Calculated properties

With AM05, we obtain for Ba3P2As4I4 (P3m1, No. 156) (remark: doubtful: it relaxed to a cell whose proportions differ from the given one's by over 8%) an average DOS within approximately ±0.4 eV of the Fermi level of 0.561 states/eV per atom.
Calculations on CaMgS2 (R-3m) with r²SCAN+D3(BJ) yield a calculated lowest direct band-gap energy E_dir of 4.207 eV.
With rev-vdW-DF2, we obtain for CaSn3O4 (Cm) a hole conductivity effective mass (directional harmonic mean) of 1.162 mₑ.
With MACE-MPA-0 (machine-learned potential), we obtain for NbLa3O7 (Cmcm, No. 63) (uniaxial strain ε = -3% along [100]) a cell volume per atom of 15 Å^3/atom. In the lab, unstrained NbLa3O7 (Cmcm) shows a volume of 15.01 Å³/atom (diffraction).
Calculations on Ga3P2As (P3m1, No. 156) (+0.8% (0001) biaxial strain) with LDA+SOC yield a hole conductivity effective mass (directional harmonic mean) of 0.146 mₑ.
With PBE, we obtain for TiHf2N3 (P-3m1, No. 164) (+1.5% (0001) biaxial strain) a calculated band gap of 0.0 eV.
With PBEsol, we obtain for Pb2TiSnO6 (P4/mmm) a calculated lowest direct band-gap energy E_dir of 1.790 eV.
Calculations on ordered Zr0.5Ti0.5O2 (P2/c, No. 13) with PBE yield a cell volume per atom of 13 Å^3/atom.
Calculations on Hf3CN2 (C2/m, No. 12) (ordered C2/m structure with 44% unlike-atom pairs) with PBEsol yield a calculated band gap of 0.0 eV.
With PET-OMAD-S (machine-learned potential), we obtain for Fe2Si5 (P4/mmm, No. 123) (-3% (001) biaxial strain) a strain energy per atom of 27.36 meV/atom and an average in-plane normal stress (+ tensile, − compressive) of -12.09 GPa.
With PBE, we obtain for Ta2O5 (tantalum pentoxide) (Cm, No. 8) a cell volume per atom of 13 Å^3/atom. Measurements on Ta2O5 (Pmmm) find a volume of 12.73 Å³/atom (diffraction).
Calculations on Pt3CoGe4 (Pm, No. 6) (+0.75% (001) biaxial strain) with PBE yield a strain energy per atom of 1.163 meV/atom and an average in-plane normal stress (+ tensile, − compressive) of 1.709 GPa.